First-principles data

sarcopside-type nickel orthophosphate
functional: r2SCAN+U
bulk modulus B0: 113 GPa

NiFeO(PO4) (Pnma)
functional: r2SCAN+U
electron effective mass m*: 17.00 mₑ

Cs2CuCl4 (Pnma)
functional: r2SCAN+U+rVV10
electric field gradient Vzz at Cu: -17.0 ×10²¹ V/m²
asymmetry parameter η of the Cu EFG tensor: 0.10
magnitude of e²qQ/h at the Cu site: 90.6 MHz
highest NQR transition frequency for Cu: 45.4 MHz

C₁₃H₂₃ClO (P2₁, #4)
functional: r2SCAN+rVV10
average Bader volume of C: 7.7 Å³
average Bader volume of H: 6.6 Å³
average Bader volume of O: 15.2 Å³
average Bader volume of Cl: 29.0 Å³

Ti₄CN₃ (R3̄m, #166)
functional: DFT (r2SCAN)
real part of the dielectric function at 633 nm: -2.4
imaginary dielectric function ε2(633 nm): 3.7

C₁₁H₉BrCl₂O₂ (P1̄, #2)
functional: r2SCAN+rVV10
average QTAIM charge of C: 0.20 e
average QTAIM charge of H: 0.10 e
average QTAIM charge of O: -1.19 e
average QTAIM charge of Br: -0.17 e
average QTAIM charge of Cl: -0.23 e

Cs₃U₃SnS₈ (R3̄m, #166)
functional: r2SCAN+rVV10
unscreened plasma frequency: 1.20 eV
rms electron group velocity at EF: 2.48 ×10⁵ m/s
electrical resistivity times electron MFP: 88.1 ×10⁻¹⁶ Ω m²
ħω_p,min: 0.02 eV
plasma frequency along the direction where it is highest: 1.47 eV
product of resistivity and electron mean free path along the most favourable axis: 58.7 ×10⁻¹⁶ Ω m²

Fe₃Zn₄ (I4/mmm, #139)
functional: DFT (r2SCAN)
real part of the dielectric function at 633 nm: -7.2
imaginary dielectric function ε2(633 nm): 15

84R-silicon carbide
functional: DFT (r2SCAN)
cell volume per atom: 10.3 Å3/atom
experiment: volume 10.34 Å³/atom (diffraction)

Sc₂TiS₄ (C2/m, #12)
functional: DFT (r2SCAN)
electron effective mass m*: 1.60 mₑ

ZrNi₂ (Cmcm, #63)
functional: DFT (r2SCAN)
g(EF): 0.77 per eV per atom

Sc₆PdAg₅ (Cmmm, #65)
functional: DFT (r2SCAN)
E_form: -0.37 eV/atom